When BiCd₄Cs₄P₂Sb in P4mm (m/n superlattice, m = 1, n = 1) is calculated with r2SCAN meta-GGA, the V/N is 33.9 Å³/atom. We ran PBEsol+D3(BJ) on BaZnO2 in R-3m and found that its V/N is 20.8 Å³/atom. Experiment gives BaZnO2 (P3121) a volume of 17.00 Å³/atom (diffraction). When B₄CoCr₄Ni in Pmmm (m/n superlattice, m = 1, n = 1) is calculated with r2SCAN meta-GGA, the V/N is 8.6 Å³/atom. When CoNi in P4/mmm (3 + 3 superlattice) is calculated with DFT-LDA, the V/N is 10.0 Å³/atom. We ran MACE-MPA-0 (machine-learned potential) on CoNbSi in Pnma and found that its V/N is 13.5 Å³/atom. We ran DFT (PBEsol) on BaO₆PbTi₂ in P4mm (m/n superlattice, m = 1, n = 1) and found that its V/N is 12.5 Å³/atom. When Hf₂IrPdSi₂ in Pmc2₁ (m/n superlattice, m = 1, n = 1) is calculated with r2SCAN meta-GGA, the V/N is 15.8 Å³/atom. We ran DFT (PBEsol) on CdPdPtSc in I4̄m2 and found that its V/N is 16.7 Å³/atom. When VCrB2 in Amm2 (1 + 1 superlattice) is calculated with DFT (PBEsol), the V/N is 8.5 Å³/atom. When BaGePdRuSi in C222 (m/n superlattice, m = 2, n = 2) is calculated with r2SCAN meta-GGA, the V/N is 21.4 Å³/atom. We ran MACE-MPA-0 (machine-learned potential) on Ca₄CdSn₂ in R3̄m and found that its V/N is 31.4 Å³/atom. When CuHfSc₂ in P4/mmm is calculated with PET-OMat-S (machine-learned potential), the V/N is 20.2 Å³/atom. When Sc2Al in P63/mmc is calculated with MACE-MPA-0 (machine-learned potential), the V/N is 21.2 Å³/atom. We ran HSE06 hybrid DFT on AgAlCuGaSe₂Te₂ in C2 (m/n superlattice, m = 1, n = 1) and found that its V/N is 26.2 Å³/atom. We ran MACE-MPA-0 (machine-learned potential) on GeNi₂Pd₂Si in P4mm (m/n superlattice, m = 1, n = 1) and found that its V/N is 14.7 Å³/atom. We ran r2SCAN meta-GGA on Au₃BiInSb in Cmme (m/n superlattice, m = 2, n = 2) and found that its V/N is 23.9 Å³/atom.